| Formula | Symmetry | System | Theory | Remark | Result | measured |
|---|---|---|---|---|---|---|
| ordered Ta$_{0.5}$Nb$_{0.5}$Pt | C2/m | +1.6% (001) biaxial strain | r²SCAN | without LO-TO splitting | maximum zone-center phonon frequency (no LO-TO splitting) 209 cm^-1 | - |
| AgIrS$_{2}$ | R$\bar{3}$m | - | MACE-MPA-0 (machine-learned potential) | - | compression modulus 82 GPa | - |
| Ruddlesden-Popper Sr3Fe2O6 | I4/mmm | +3% shear strain between [001] and [110] | rigid-ion Morse (force field) | not the ground state; without LO-TO splitting | maximum zone-center phonon frequency (no LO-TO splitting) 644 cm^-1 | - |
| Co$_{2}$AlSi$_{2}$ | P$\bar{3}$m1 | +1% (0001) biaxial strain | LDA | - | density of states N(E) averaged over approximately E$_{F}$ ± 0.2 eV 0.296 states/eV per atom; strain energy 2.801 meV per atom; average of the two in-plane principal stresses (tension taken as positive) 3.812 GPa | - |
| Ga$_{3}$AlBN$_{5}$ | R3m | - | HSE06 | - | theoretical VBM–CBM gap 3.8 eV | - |
| Ti4AuInN2 | P-6m2 | - | GGA-PBEsol | - | average volume per atom 14 Å^3/atom | - |
| SnFe$_{3}$Ge$_{2}$ | P6/mmm | - | r²SCAN | - | theoretical VBM–CBM gap 0.0 eV | - |
| SrHg$_{2}$O$_{3}$ | Immm | - | GGA-PBEsol | - | formation enthalpy -1.1 eV atom⁻¹ | - |
| ordered ZnSe$_{0.25}$Te$_{0.75}$ | Cmmm | - | GAM | - | formation enthalpy 0.1 eV atom⁻¹ | - |
| MoNiAl$_{2}$ | Fm$\bar{3}$m | - | r²SCAN | - | formation enthalpy -0.2 eV atom⁻¹ | - |
| baddeleyite TiO$_{2}$ | - | - | r²SCAN | - | theoretical E$_{g}$^dir 2.772 eV | TiO2 (anatase, I41/amd): smallest direct gap 3.98 eV (experiment quoted from earlier work) |
| SrMg$_{2}$Zn$_{2}$Ga$_{2}$ | R$\bar{3}$m | - | GGA-PBEsol | - | compression modulus 51 GPa | - |
| ZrVLi | P4/nmm | at 2.5 GPa | GGA-PBEsol | - | lowest zone-centre optic mode frequency (negative when imaginary) 53.73 cm^-1 | - |
| MnPtNi$_{4}$ | Cmmm | under uniaxial strain of -1.5% in the [100] direction | GGA-PBEsol | - | average volume per atom 12 Å^3/atom | - |
| MgCuIn | F$\bar{4}$3m | - | optPBE-vdW | - | lowest zone-centre optic mode frequency (negative when imaginary) 144.6 cm^-1 | - |
| wurtzite MgTe | P6$_{3}$mc | +1.5% (0001) biaxial strain, out-of-plane dimension fixed | WC | - | lowest zone-centre optic mode frequency (negative when imaginary) 38.72 cm^-1 | - |
| cubic BaSnO$_{3}$ | Pm$\bar{3}$m | - | GGA-PBEsol | without LO-TO splitting | maximum zone-center phonon frequency (no LO-TO splitting) 617 cm^-1 | highest zone-centre phonon 723 cm⁻¹ (cubic perovskite, single crystal, LO3 mode, flux-grown, far-IR spectroscopy) |
| ReVB$_{2}$ | Amm2 | - | PBEsol+DMFT | - | highest long-lived on-site d-electron moment in the paramagnetic (PM) phase 0.150 Bohr magnetons; largest instantaneous d-shell magnetic moment 1.765 Bohr magnetons; m*/m$_{band}$ 1.133 | - |
| monoclinic AlNbO$_{4}$ | C2/m | - | LDA | - | formation enthalpy -3.2 eV atom⁻¹ | - |
| SO2 | C2/c | - | rVV10 | without LO-TO splitting | maximum zone-center phonon frequency (no LO-TO splitting) 854 cm^-1 | SO2 (Aea2): highest zone-centre phonon 1322 cm⁻¹ (infrared absorption) |
| TiNi$_{2}$P$_{2}$ | P$\bar{3}$m1 | - | r²SCAN | - | theoretical density 5.702 g/cm^3; mean nearest-neighbour (NN) spacing 2.260 Å; lattice parameter a 3.630 Å; c 5.798 Å; mean Ti-site bond distance (CN = 12) 2.757 Å | - |
| Ba$_{2}$ZnO$_{3}$ | Immm | - | HSE06 | - | theoretical VBM–CBM gap 3.3 eV | - |
| Co2PtNi | I4/mmm | - | HISS | - | average volume per atom 13 Å^3/atom | - |
| MgSeO4 | I-4 | -1.5% biaxial strain in the (001) plane | r²SCAN | - | lowest zone-centre optic mode frequency (negative when imaginary) 100.6 cm^-1; average high-frequency dielectric constant 2.124; isotropically averaged refractive index n(λ → ∞) 1.457; n$_{e}$ − n$_{o}$ 0.008 | - |